Simulation summary

formula & symmetry & system & theory & remark & result & experiment \\
\hline
MnPSe$_{3}$ (manganese selenophosphate) & #148 & - & vdW-DF2 & - & volume 26.2 Å³ per atom & - \\
BiMg$_{2}$O$_{6}$V & #62 & - & RPBE & - & lattice constant a 12.734 Å; lattice constant b 5.563 Å; lattice constant c 8.098 Å & - \\
K$_{2}$CrO$_{4}$ (dipotassium chromate) & #62 & - & r2SCAN0 & - & lattice constant a 7.596 Å; lattice constant b 5.836 Å; lattice constant c 10.310 Å & a = 7.663, b = 5.922, c = 10.388 Å (diffraction, on the paper's own axes) \\
calcite-type iron(III) borate & #167 & - & r2SCAN+D3 & D3 may have made this false; the highest of several in any direction; with HSE06's ε∞ & LO phonon at Γ 1384 cm⁻¹ & - \\
LiEuPSe4 & Ama2 & - & DFT (LDA) & in its own antiferromagnetic order & net magnetic moment 0.00 μB per atom & - \\
brucite (MDH) & - & - & AM05 & - & isotropic shear modulus 35.8 GPa; isotropic Young's modulus 85.1 GPa; isotropic Poisson's ratio 0.187; elastic constant C11 155 GPa; elastic constant C12 43.7 GPa; elastic constant C13 7.9 GPa & shear modulus = 35.8 GPa (Brillouin elastic constants), C11 = 156.7 GPa (brucite, trigonal, single crystal, 300 K, Brillouin scattering), C12 = 44.4 GPa (brucite (CdI2-type, trigonal), single crystal, 300 K, Brillouin spectroscopy), C13 = 12 GPa (brucite, trigonal, single crystal, 300 K, Brillouin scattering) \\
YbB$_{6}$ (ytterbium hexaboride) & #221 & - & DFT-r2SCAN & - & volume 10.0 Å³ per atom & - \\
inyoite (CaB$_{3}$O$_{3}$(OH)$_{5}$·4H$_{2}$O) & - & - & DFT-PBEsol & - & lattice constant a 8.156 Å; lattice constant b 11.949 Å; lattice constant c 10.465 Å; cell angle β 114.14 degrees & - \\
vacancy-ordered double perovskite Cs2TeBr6 & Fm-3m & - & LAK & - & formation energy -1.22 eV per atom & - \\
Cs2AgVS4 & Fddd & - & revPBE+D3 & - & formation energy -0.93 eV per atom & - \\
UB4 & P4/mbm & - & rVV10 & in its own antiferromagnetic order & net magnetic moment 0.00 μB per atom & - \\
delafossite copper(I) gallium oxide & #166 & - & DFT-PBEsol & the highest of several in any direction & LO phonon at Γ 736 cm⁻¹ & - \\
A15 trichromium silicide & - & - & r2SCAN+D3 & - & isotropic shear modulus 171 GPa; isotropic Young's modulus 382 GPa; isotropic Poisson's ratio 0.119; elastic constant C11 425 GPa; elastic constant C12 38.0 GPa; elastic constant C13 38.0 GPa & shear modulus = 137 GPa, Young's modulus = 350 GPa, Poisson's ratio = 0.286, C11 = 415.5 GPa (single crystal, ultrasonic wave speeds), C12 = 98.7 GPa \\
Ni2ZrAl & Fm-3m & - & PBE0 & - & spin moment of Ni 0.00 μB & - \\
AsSeI & P21/c & on the r2SCAN+rVV10 structure & QSGW & - & calculated least direct gap 2.63 eV & - \\
ε-iron monosilicide & #198 & - & MS2 & - & volume 10.6 Å³ per atom & - \\
Cs$_{2}$Hg$_{3}$S$_{4}$ & #72 & - & BLYP & - & formation energy -0.50 eV per atom & - \\
rock salt potassium bromide & #225 & - & revTPSS & - & isotropic shear modulus 7.49 GPa; isotropic Young's modulus 18.9 GPa; isotropic Poisson's ratio 0.260; elastic constant C11 30.5 GPa; elastic constant C12 4.4 GPa; elastic constant C13 4.4 GPa & shear modulus = 7.86 GPa (NaCl structure, polycrystal, 298 K, Voigt-Reuss-Hill average of single-crystal constants, from single-crystal elastic constants), Young's modulus = 26.9 GPa (cubic, single crystal), Poisson's ratio = 0.28 (polycrystal, 298 K), C11 = 33.3 GPa (single crystal, 298 K), C12 = 5.6 GPa (single crystal, 298 K, adiabatic) \\
nichromite (nickel(II) chromite) & - & - & revPBE+D3 & D3 may have made this false & formation energy -1.51 eV per atom & formation enthalpy = -1375.7 kJ/mol (cubic, 298 K) \\
rock salt tantalum(IV) carbide & - & - & optB88-vdW & - & formation energy -0.65 eV per atom & formation enthalpy = -0.74153 eV/atom (298 K) \\
hexagonal tungsten monocarbide & #187 & - & PBE+D3 & - & formation energy -0.19 eV per atom & formation enthalpy = -9.1 kcal/mol (hexagonal) \\
wakefieldite-(Nd) (neodymium orthovanadate) & - & on the r2SCAN structure & an optimally tuned hybrid & 4f levels left out & calculated least direct gap 5.20 eV & optical gap = 3.72 eV (zircon, single crystal, 298 K, direct, optical absorption) \\
NaLuS$_{2}$ (sodium lutetium sulfide) & #166 & - & OFR2 & - & volume 21.0 Å³ per atom & volume = 21.69 Å³/atom (300 K, diffraction) \\
PbF$_{2}$ (lead difluoride) & #225 & - & DFT-PBE & - & lattice constant a 6.001 Å & a = 5.94 Å (β, fluorite) \\